First-principles data

Ta4InTe4Se4 [F-43m], (001) surface, 5.6 Å film
functional: PET-OMat-S (machine-learned potential)
surface energy: 0.2 J/m2

In<sub>6</sub>GaAs<sub>7</sub> [P1], neutral In-site vacancy (V<sub>In</sub>) (site 1 of 6), 28 atoms/cell
functional: r2SCAN
calculated energy of the lowest unoccupied state relative to the highest occupied state: 0.000 eV

ZnGePAs [R3m]
functional: PET-MAD-S 1.6 (machine-learned potential)
enthalpy of formation: -0.2 eV/atom

Mg<sub>3</sub>Zn<sub>2</sub>CdO<sub>6</sub> [Pm]
functional: r2SCAN
remark: doubtful
directional harmonic mean hole mass ⟨1/m<sub>h</sub>*⟩⁻¹: 0.972 m0

antimony tribromide [C2/m], freestanding sheet, thickness 1 layer
functional: HSE06
IP: 7.3 eV

MoPb<sub>2</sub> [P6<sub>2</sub>22], (0001) facet, d<sub>slab</sub> = 7.6 Å
functional: PBE
remark: doubtful: it includes the strain energy of another functional's geometry
surface energy: 0.7 J/m2

MoGeSi [I4mm], (1 1 0) facet, d<sub>slab</sub> = 6.9 Å
functional: vdW-DF-C09
remark: doubtful: it includes the strain energy of another functional's geometry
surface energy: 2.4 J/m2

Al<sub>2</sub>NP [R3m], (11-20) facet, d<sub>slab</sub> = 5.2 Å
functional: r2SCAN
remark: doubtful: it includes the strain energy of another functional's geometry
surface energy: 0.9 J/m2

SnGe<sub>7</sub>SSe<sub>5</sub>Te<sub>2</sub> [Pm]
functional: rev-vdW-DF2
mean atomic volume: 25 Å3/atom

SnGe3SSe3 [Pm]
functional: rVV10
unit cell dimension a: 4.529 angstrom
cell length b: 3.966 angstrom
unit cell dimension c: 11.24 angstrom
density: 4.981 g cm⁻³
average nearest-neighbor distance ⟨d<sub>NN</sub>⟩: 2.598 angstrom
average nearest-neighbor distance around S (CN = 3): 2.524 angstrom

ordered Mg<sub>0.75</sub>Cd<sub>0.25</sub>F<sub>2</sub> [P2/m], neutral F-site vacancy (V<sub>F</sub>) (site 4 of 4), 24 atoms/cell
functional: HSE06
remark: doubtful
total spin moment m<sub>s</sub> of the cell: 0.500 Bohr magnetons
highest spin magnetic moment among all atomic sites: 0.100 Bohr magnetons

WMoSe4 [Pmma], sheet, 1 layer
functional: LDA
EA: 4.0 eV

rock-salt ScN [Fm-3m], (001) surface, 8.9 Å film
functional: PET-OMat-S (machine-learned potential)
surface energy: 1.2 J/m2

PbSnSe2 [R-3m], (11-20) surface, 8.7 Å film
functional: optB88-vdW
IP: 4.7 eV

TaNbTe8 [P422], (100) surface, 6.5 Å film
functional: PBEsol
surface energy: 0.2 J/m2

PbSnSSe [R3m], (11-20) facet, d<sub>slab</sub> = 10.7 Å
functional: PBE
EA: 3.8 eV

TiS2 [P-3m1], neutral O interstitial, 27-atom cell
functional: LDA
mean density of states in a window of roughly ±0.4 eV centred on E<sub>F</sub>: 0.196 states/eV per atom

CuInSSe [R3m], (11-20) surface, 6.0 Å film
functional: PBE
surface energy: 0.3 J/m2

HfSnO<sub>4</sub> [C2/m], (1 1 0) facet, d<sub>slab</sub> = 11.3 Å
functional: HSE06@PBE
EA: 4.5 eV

1T-IrTe2, Bi atom occupying an Ir lattice site, 1/9 substitution
functional: PBE+D3(BJ)
mean density of states in a window of roughly ±0.4 eV centred on E<sub>F</sub>: 0.433 states/eV per atom

ScGa<sub>2</sub> [Fd-3m]
functional: PBEsol
mean atomic volume: 17 Å3/atom
observed: ScGa2 (Imma): volume 18.06 Å³/atom (diffraction)

D023 hafnium trialuminide [I4/mmm], (1 0 0) facet, d<sub>slab</sub> = 10.0 Å
functional: r2SCAN+rVV10
remark: doubtful: it includes the strain energy of another functional's geometry
surface energy: 2.0 J/m2

InAlPSb [R3m], (11-20) facet, d<sub>slab</sub> = 4.3 Å
functional: PBEsol
surface energy: 0.5 J/m2

YAlN2 [P3m1]
functional: PBEsol
mean atomic volume: 14 Å3/atom